First-principles data

In experiments on EuSe (Fm-3m), the formation enthalpy is -392.4 kJ/mol (rock-salt, 298 K).
Q: What does HSE06 give for rock-salt europium selenide?
A: The heat of formation is -2.24 eV/atom.

Task: estimate the PBE result for InNaS2 in R-3m.
Answer: total magnetic moment per atom 0.00 μ_B/atom

As measured, ScSe (Fm-3m) has a volume of 20.09 Å³/atom (diffraction).
Q: What does PBE give for rock-salt scandium monoselenide in Fm-3m?
A: The mean atomic volume is 20.5 Å^3/atom.

Experiment gives BaNiF4 (Cmc21) a volume of 14.59 Å³/atom (296 K, diffraction).
Q: What does r2SCAN+U give for barium nickel fluoride (BaNiF4) in Cmc2_1?
A: The mean atomic volume is 14.6 Å^3/atom.